Calculations on a lead substitutional on molybdenum (site 1 of 2) in beta-MoMgO4 (1 in 4) with rSCAN yield a theoretical widest gap near the Fermi level of 1.483 eV and a theoretical gap between filled and empty levels of 1.333 eV. Experimentally, MoMgO4 (C2/m) has an optical gap of 4.97 eV (the energy at which the edge's Urbach tails converge, from 100 to 500 K, by optical absorption, on a single crystal).

Calculations on P substituting for C in BaNCOI (Pnma) (1 in 8) with DD-RSH-CAM (remark: doubtful) yield a theoretical widest gap near the Fermi level of 3.176 eV.

With rVV10, we obtain for a neutral Nb vacancy in NbOBr3 (P-421m) (40-atom cell) (remark: doubtful) a theoretical widest gap near the Fermi level of 0.870 eV.

With optB88-vdW, we obtain for a bromine substitutional on oxygen (site 2 of 4) in alpha-Ta2SrO6 (1 in 24) (remark: doubtful: the moment doesn't fit the electron count, so bands are partly filled on this k-mesh) a theoretical widest gap near the Fermi level of 2.759 eV and a theoretical gap between filled and empty levels of 0.000 eV. When undoped Ta2SrO6 (Pnma) is measured, the band gap is 4.4 eV (powder, diffuse-reflection absorption spectroscopy).

Calculations on MnCs2Se2 (Ibam) with HSE06 (remark: not the ground state) yield a theoretical widest gap near the Fermi level of 2.728 eV, a theoretical gap between filled and empty levels of 2.728 eV and a largest spin moment on one atom of 4.472 μB.

With LDA, we obtain for Bi substituting for Ge in PdGeS3 (C2/m) (1 in 6) a theoretical widest gap near the Fermi level of 0.422 eV and a theoretical gap between filled and empty levels of 0.000 eV.

Calculations on neutral antisite phosphorus on the arsenic sublattice in B5N3PAs (Imm2) (50-atom cell) with CAM-B3LYP yield a theoretical widest gap near the Fermi level of 4.583 eV and a theoretical gap between filled and empty levels of 4.583 eV.

With HSE06, we obtain for Te substituting for I (3-fold site) in Cs2Li3I5 (C2/m) (6.67% Te) a theoretical widest gap near the Fermi level of 2.761 eV, a theoretical gap between filled and empty levels of 1.587 eV, a net spin moment of the cell of 1 μB and a largest spin moment on one atom of 0.524 μB.

With mBEEF, we obtain for a magnesium substitutional on beryllium in Sn2CdBeAs4 (I-42m) (1 in 5) a theoretical widest gap near the Fermi level of 0.208 eV and a theoretical gap between filled and empty levels of 0.208 eV.

Calculations on Na substituting for Rb in RbH2SeI (Pmma) (1 in 8) with HSE06 yield a theoretical widest gap near the Fermi level of 4.479 eV and a theoretical gap between filled and empty levels of 4.479 eV.

Calculations on a neutral fluorine-site vacancy (site 3 of 3) in CoMgF5 (C2/c) (28-atom cell) with r2SCAN0 (remark: not the ground state; doubtful) yield a theoretical widest gap near the Fermi level of 1.486 eV.

Calculations on a copper substitutional on cadmium (site 2 of 3) in Cd7MgO8 (P3m1) (1 in 21) with HSE12s (remark: doubtful: the step to a band edge, which was taken from another method's bands, may not hold here) yield a theoretical widest gap near the Fermi level of 1.645 eV and a theoretical gap between filled and empty levels of 1.645 eV.

With r2SCAN+D3(BJ)-ATM, we obtain for Al3InP4 (P-4m2) a theoretical widest gap near the Fermi level of 1.700 eV and a theoretical gap between filled and empty levels of 1.700 eV.

With HSE06, we obtain for a niobium substitutional on indium (site 1 of 2) in monoclinic VInO4 (C2/m) (12.5% Nb) a theoretical widest gap near the Fermi level of 2.537 eV, a theoretical gap between filled and empty levels of 2.537 eV, a net spin moment of the cell of 2 μB and a largest spin moment on one atom of 0.732 μB.

With PBEsol, we obtain for a neutral tellurium-site vacancy (next to 4 Zn) in Zn2MgSe2Te (P3m1) (48-atom cell) a theoretical widest gap near the Fermi level of 0.348 eV and a theoretical gap between filled and empty levels of 0.348 eV.

With B1WC, we obtain for neutral oxygen in an interstitial position in Hf4SSeTe6 (Pm) (24-atom cell) a theoretical widest gap near the Fermi level of 0.603 eV and a theoretical gap between filled and empty levels of 0.603 eV.

With HSE06, we obtain for Ga7InP5As3 (Pm) a theoretical widest gap near the Fermi level of 1.744 eV and a theoretical gap between filled and empty levels of 1.744 eV.

With N12-SX, we obtain for neutral antisite silicon on the tellurium sublattice in a sheet of Si2Te (24-atom cell) a theoretical widest gap near the Fermi level of 0.451 eV and a theoretical gap between filled and empty levels of 0.451 eV.

With OFR2, we obtain for a lead substitutional on gallium in GaCdNO (Pca21) (1 in 8) a theoretical widest gap near the Fermi level of 0.224 eV and a theoretical gap between filled and empty levels of 0.000 eV.

With r2SCAN+rVV10, we obtain for CoSc7Cl12 (R-3) a theoretical widest gap near the Fermi level of 0.344 eV and a theoretical gap between filled and empty levels of 0.344 eV.

With HSE06, we obtain for a phosphorus substitutional on selenium (next to 4 Zn) in ZnMgSSe (Cm) (11.1% P) a theoretical widest gap near the Fermi level of 2.574 eV, a theoretical gap between filled and empty levels of 0.000 eV and a largest spin moment on one atom of 0.217 μB.

With r2SCAN+D3(BJ), we obtain for La2SiBr2 (P-3m1) a theoretical widest gap near the Fermi level of 0.504 eV and a theoretical gap between filled and empty levels of 0.504 eV.

Calculations on a lutetium substitutional on actinium in IrAcH6 (R-3m) (1 in 4) with HSE06 yield a theoretical widest gap near the Fermi level of 3.876 eV and a theoretical gap between filled and empty levels of 3.876 eV.

Calculations on Al2GaP2As (Cm) with HSE06 yield a theoretical widest gap near the Fermi level of 2.150 eV and a theoretical gap between filled and empty levels of 2.150 eV.

With HSE06, we obtain for a neutral Sc-on-In antisite (site 2 of 2) in YScIn2N4 (C2/m) (32-atom cell) a theoretical widest gap near the Fermi level of 2.196 eV and a theoretical gap between filled and empty levels of 2.196 eV.

With OFR2, we obtain for a copper substitutional on indium in beta-InSe (P63/mmc) (1 in 16) (remark: doubtful) a theoretical widest gap near the Fermi level of 0.255 eV. In the lab, InSe (P63/mmc) shows a band gap of 1.34 eV (as the energy of the lowest free exciton, at 17 K, by optical absorption, on a single crystal).

Calculations on Ta substituting for V in scheelite-type LuVO4 (I41/a) (1 in 4) with DD-r2SCANH yield a theoretical widest gap near the Fermi level of 4.902 eV and a theoretical gap between filled and empty levels of 4.902 eV. Measurements on undoped LuVO4 (I41/amd) find a band gap of 3.8 eV (single crystal).

With r2SCAN, we obtain for a bismuth substitutional on cadmium in CdCu2SiSe4 (Pmn21) (1 in 4) a theoretical widest gap near the Fermi level of 0.435 eV and a theoretical gap between filled and empty levels of 0.435 eV.

Calculations on an aluminum substitutional on germanium in Sr3Ga3Ge2TaO14 (P321) (1 in 4) with PBEsol yield a theoretical widest gap near the Fermi level of 3.622 eV and a theoretical gap between filled and empty levels of 0.000 eV.

With r2SCAN, we obtain for Au2K3RbP2 (Pm) a theoretical widest gap near the Fermi level of 1.129 eV and a theoretical gap between filled and empty levels of 1.129 eV.

With TASK, we obtain for a titanium substitutional on scandium (site 2 of 3) in Al2InSc3N6 (Pm) (1 in 6) a theoretical widest gap near the Fermi level of 1.523 eV and a theoretical gap between filled and empty levels of 0.000 eV.

Calculations on a tin substitutional on lead (next to 2 S and 4 Se) in Pb2SSe (Cmmm) (6.25% Sn) with revPBE0 yield a theoretical widest gap near the Fermi level of 1.323 eV and a theoretical gap between filled and empty levels of 1.323 eV. In experiments on undoped PbS0.5Se0.5 (alloy, Fm-3m), the band gap is 0.33 eV (300 K).